Calculated properties

At the PBE level, Pb3O4 (space group P42/mbc) shows a volume per atom of 19.8 Å³ per atom. Experiment gives it a volume of 18.20 Å³/atom (293 K, diffraction).
At the HSE06+D3 level, Pb3Y5 (space group #193) shows a volume per atom of 27.7 Å³ per atom.
According to PET-OMATPES (a learned potential that was trained on r2SCAN), at its own relaxed structure and not DFT's, hexagonal indium(III) nitride has a volume per atom of 15.7 Å³ per atom. In experiments on it, the volume is 15.39 Å³/atom (diffraction).
According to optB86b-vdW, Bi2I4O13 (space group #19) has a volume per atom of 15.6 Å³ per atom. As measured, it has a volume of 15.62 Å³/atom (163 K, diffraction).
At the PBEsol level, Cu12Sb4S13 (space group #217) shows a volume per atom of 18.2 Å³ per atom. In the lab, it shows a volume of 19.00 Å³/atom (295 K, diffraction).
At the RPBE level, Co2Sr2O5 (space group #46) shows a volume per atom of 13.8 Å³ per atom. Measurements on it find a volume of 13.36 Å³/atom (diffraction).
At the vdW-DF2 level, FeAl2O4 (iron(II) aluminate) (space group #227) shows a volume per atom of 10.3 Å³ per atom. Experimentally, it has a volume of 9.69 Å³/atom (diffraction).
At the LAK level, Mo3Zn2O8 (space group #186) shows a volume per atom of 11.3 Å³ per atom. Experiment gives it a volume of 11.03 Å³/atom (293 K, diffraction).
At the HSE06 level, Pb5(PO4)3Cl (lead chlorophosphate) (space group #176) shows a volume per atom of 15.5 Å³ per atom. As measured, it has a volume of 15.14 Å³/atom (diffraction).
According to revTPSS, B1 chromium mononitride has a volume per atom of 8.7 Å³ per atom. Measurements on CrN (Fm-3m) find a volume of 8.92 Å³/atom (diffraction).
According to PBEsol, rock-salt potassium bromide has a volume per atom of 35.1 Å³ per atom. Experiment gives KBr (Fm-3m) a volume of 35.94 Å³/atom (diffraction).
At the AFQMC level, rock-salt silver(I) chloride (space group #225) (structure relaxed at the r²SCAN level) (remark: in a supercell of 8 atoms, carried to the infinite crystal by the RPA) shows a volume per atom of 21.3 Å³ per atom. When AgCl (Fm-3m) is measured, the volume is 21.33 Å³/atom (diffraction).